Calculated properties

We ran PBEsol on cubic perovskite YAlO$_{3}$ (under 5 GPa) and found that its theoretical E$_{g}$ (direct) is 3.409 eV.

When trigonal ordered GaSe$_{0.5}$S$_{0.5}$ (P3m1) (+2% [11$\bar{2}$0] uniaxial strain) is calculated with HSE06@PBE, the theoretical E$_{g}$ (direct) is 1.548 eV.

We ran HSE06 on Ge2Sc2Te5 (P-3m1) (+1% biaxial strain in the (0001) plane) and found that its theoretical E$_{g}$ (direct) is 1.056 eV.

We ran HSE06 on CaBe3O4 (P-62c) and found that its theoretical E$_{g}$ (direct) is 5.369 eV.

When 2H-CdI$_{2}$ is calculated with rVV10, the theoretical E$_{g}$ (direct) is 2.075 eV. In experiments on CdI2 (P63mc), the smallest direct gap is 3.8 eV (at an unstated temperature, by optical reflectivity, on a single crystal).

When cubic HfPtSi (F$\bar{4}$3m) is calculated with PBE0, the theoretical E$_{g}$ (direct) is 3.664 eV.

We ran r2SCAN+D3(BJ) on tetragonal Mg$_{4}$NSbCl$_{2}$ (I$\bar{4}$m2) and found that its theoretical E$_{g}$ (direct) is 1.253 eV.

We ran r2SCAN on cuprite (Cu$_{2}$O) ((110) plane strained biaxially by +2.4%) and found that its theoretical E$_{g}$ (direct) is 0.656 eV. When unstrained Cu2O (Pn-3m) is measured, the band gap is 2.0 eV (0 K).

When wurtzite CdTe (P6$_{3}$mc) is calculated with r2SCAN+D3(BJ), the theoretical E$_{g}$ (direct) is 1.271 eV. In experiments on CdTe (P63mc), the band gap is 1.47 eV (film, UV-Vis absorption).

When CsTlCl2 (P-3m1) (on the lattice of CsTlBr2) is calculated with GW (G0W0 from PBE), the theoretical E$_{g}$ (direct) is 5.823 eV.

When orthorhombic CsCdClI$_{2}$ (Pmmm) (fixed CsPbClI$_{2}$ cell) is calculated with HSE06@PBE, the theoretical E$_{g}$ (direct) is 2.602 eV.

We ran PBE0@PBE on ZnSiN2 (P3m1) (+1.5% biaxial strain in the (0001) plane) and found that its theoretical E$_{g}$ (direct) is 2.631 eV.